DFT results

Within DFT (LDA), WGe2SiO8 (Immm) (-1.2% biaxial strain in the (001) plane) is found to have a volume of 9 Å³ per atom.
Within DFT (LDA), PbCd2S2Se (P3m1) is found to have a volume of 28 Å³ per atom.
GeSiN2O (Cm) (+3% uniaxial strain along [010]) was studied in CHGNet 0.3.0+D3(BJ) (machine-learned potential), where its volume equals 13 Å³ per atom.
Ga7AlP6Sb2 (Pm) was studied in MACE-MPA-0 (machine-learned potential), where its volume equals 23 Å³ per atom.
Within MACE-MPA-0 (machine-learned potential), NbAg (Pm-3m) is found to have a volume of 18 Å³ per atom.
CdHgZnTe3 (Cc) was studied in DFT (PBE), where its volume equals 34 Å³ per atom.
Within DFT (PBE), In5P4As (R3m) is found to have a volume of 27 Å³ per atom.
Within DFT (PBE), HfNb3O8 (Immm) is found to have a volume of 12 Å³ per atom.
MgAl3 (Cmmm) (-1.5% biaxial strain in the (001) plane) was studied in MACE-MPA-0 (machine-learned potential), where its volume equals 18 Å³ per atom.
Within rigid-ion Morse (force field), BaCaTi2O6 (P4/mmm) (-1% uniaxial strain along [110]) is found to have a volume of 12 Å³ per atom.
Ga3AlN4 (Pm) (+1.2% uniaxial strain along [010]) was studied in GFN1-xTB (tight binding), where its volume equals 13 Å³ per atom.
Within DFT (PBE), RbGeBr2I (P4/mmm) (at 4 GPa) is found to have a volume of 32 Å³ per atom.
Within DFT (LDA), ScInAlN3 (P3m1) (-0.75% biaxial strain in the (10-10) plane) is found to have a volume of 10 Å³ per atom.
Within DFT (PBE), FePtPdNi (Pmmm) (+2.4% biaxial strain in the (010) plane) is found to have a volume of 14 Å³ per atom.
Within DFT (PBEsol), Sn2CO2 (I-4m2) is found to have a volume of 14 Å³ per atom.
Cr6Cu2CN (Fm-3m) (+1.2% biaxial strain in the (111) plane) was studied in CHGNet 0.3.0 (machine-learned potential), where its volume equals 11 Å³ per atom.
TiTa2Al9 (Fmmm) (+1.5% biaxial strain in the (001) plane) was studied in EAM (force field), where its volume equals 18 Å³ per atom.
R-phase BiFeO3 was studied in DFT (PBEsol), where its volume equals 12 Å³ per atom. Measurements on BiFeO3 (R3c) find a volume of 12.36 Å³/atom (296 K, diffraction).
Within MACE-MPA-0 (machine-learned potential), SrTiO3 (P4mm) (at 1.5 GPa) is found to have a volume of 12 Å³ per atom. In experiments on SrTiO3 (Pm-3m) at ambient pressure, the volume is 11.91 Å³/atom (diffraction).
Fe2Co2N (P4/mmm) (at 7.5 GPa) was studied in SevenNet-l3i5 (machine-learned potential), where its volume equals 10 Å³ per atom.
W2Mo2S3Se5 (P3m1) (+0.8% biaxial strain in the (0001) plane) was studied in PBE+D3(BJ), where its volume equals 19 Å³ per atom.
Zr2VRu3Si3 (Amm2) was studied in DFT (PBE), where its volume equals 15 Å³ per atom.
Within DFT (PBE), Ag3NbS2Te2 (Cmm2) is found to have a volume of 28 Å³ per atom.
fcc Ti (+1.5% biaxial strain in the (110) plane) was studied in optB88-vdW, where its volume equals 17 Å³ per atom. As measured, unstrained Ti (P63/mmc) has a volume of 17.66 Å³/atom (diffraction).